Simulation summary

## Ag₂CuSn (space group Pmn2₁, orthorhombic), (100) face, thickness t = 9.2 Å
DFT-PBE results
work function Φ: 4.5 eV

## hexagonal close-packed nickel, (101̄0) face, thickness t = 17.2 Å
DFT (r2SCAN) results
work function Φ: 4.7 eV
experiment: Ni (Fm-3m): work function = 4.91 eV

## WMn (space group Cmm2, orthorhombic), (010) face, thickness t = 8.5 Å
DFT (r2SCAN) results
remark: doubtful
work function Φ: 4.8 eV

## AuSbTe₂ (space group R3m, rhombohedral), (112̄0) face, thickness t = 8.3 Å
DFT-PBE results
work function Φ: 5.0 eV

## NbPSe (space group Immm, orthorhombic), (100) face, thickness t = 6.9 Å
DFT-PBE results
work function Φ: 4.9 eV

## LuAuGe (space group P6₃mc, hexagonal), (112̄0) face, thickness t = 6.5 Å
DFT (LDA) results
remark: doubtful
work function Φ: 4.6 eV

## IrPtO4 (space group Cmmm), (100) surface, 6.4 Å film
DFT-PBE results
work function Φ: 6.8 eV

## HfTiSi₂ (space group P2₁/m, monoclinic), (010) face, thickness t = 5.5 Å
DFT-PBEsol results
work function Φ: 4.0 eV

## W2MoReS8 (space group Pm), sheet, 1 layer
DFT-PBEsol results
work function Φ: 4.1 eV

## C54 TiGe2 (space group Fddd), (010) surface, 4.3 Å film
vdW-DF2 results
work function Φ: 4.6 eV

## Al (aluminum), (0001)-oriented slab, approximately 12 Å thick
DFT-PBE results
work function Φ: 4.0 eV

## graphite (carbon) (space group P6₃/mmc, hexagonal), two-dimensional structure, 4-layer
DFT (LDA) results
remark: doubtful
work function Φ: 4.5 eV
experiment: C (P63/mmc): work function = 4.8 eV (film, 7 layers, Kelvin probe force microscopy in ultra-high vacuum)

## LaCuSbO (space group P4/nmm), (100) surface, 8.2 Å film
DFT-PBE results
work function Φ: 2.9 eV

## ScCoSn (space group Fmmm, orthorhombic), (110) face, thickness t = 6.8 Å
DFT-PBE results
work function Φ: 3.6 eV

## MoRuSi (space group F-43m), (110) surface, 10.2 Å film
r2SCAN+rVV10 results
work function Φ: 4.5 eV

## BaPb (space group Cmcm, orthorhombic), (100) face, thickness t = 7.9 Å
DFT-PBEsol results
work function Φ: 3.1 eV

## TiNbSi₂ (space group Immm, orthorhombic), (100) face, thickness t = 7.2 Å
DFT-PBE results
work function Φ: 4.0 eV

## TiNbC₂ (space group R3̄m, rhombohedral), (101̄0) face, thickness t = 5.4 Å
DFT (r2SCAN) results
work function Φ: 4.1 eV

## AlRu, (110)-oriented slab, approx. thickness 8 Å, Ti instead of the outermost Al
DFT (LDA) results
work function Φ: 5.1 eV

## K₂Au₃, (100)-oriented slab, approx. thickness 7 Å, Ag instead of the outermost Au
r2SCAN+D4 results
work function Φ: 2.9 eV

## FeRh₂Ni (space group P6̄m2, hexagonal), (112̄0) face, thickness t = 5.2 Å
DFT-PBEsol results
remark: doubtful
work function Φ: 4.7 eV

## Ca2PdCd (space group Amm2), (010) surface, 8.3 Å film
revPBE results
work function Φ: 2.7 eV

## NiAs-type chromium monotelluride, (112̄0) face, thickness t = 8.1 Å
DFT (LDA) results
work function Φ: 4.5 eV

## rock salt zirconium mononitride, (001) face, thickness t = 11.4 Å
rVV10 results
work function Φ: 2.6 eV
experiment: ZrN (Fm-3m): work function = 3.9 eV

## Ru₃Ga (space group I4/mmm, tetragonal), (100) face, thickness t = 7.4 Å
r2SCAN+rVV10 results
work function Φ: 4.9 eV

## B31 nickel monosilicide, (100) face, thickness t = 7.7 Å
WC results
work function Φ: 4.7 eV
experiment: NiSi (Pnma): work function = 4.82 eV

## RuAl2, (10-10) film, about 15 Å thick ({211} on the underlying cubic axes), with Ge for the outermost Al
DFT-PBEsol results
work function Φ: 4.6 eV

## PtSeTe (space group P3m1, trigonal), (112̄0) face, thickness t = 7.8 Å
DFT-PBEsol results
work function Φ: 5.1 eV

## Ta₂NbC₃ (space group Immm, orthorhombic), (010) face, thickness t = 6.7 Å
DFT-PBE results
work function Φ: 3.7 eV

## RuCuAl (space group F4̄3m, cubic), (110) face, thickness t = 9.9 Å
MS2 results
work function Φ: 3.8 eV

## Ru2B3 (space group P63/mmc), (10-10) surface, 5.0 Å film
r2SCAN+D3(BJ)-ATM results
work function Φ: 5.0 eV

## Ag₂NiSn (space group P4/nmm, tetragonal), (100) face, thickness t = 6.3 Å
DFT-PBE results
work function Φ: 4.5 eV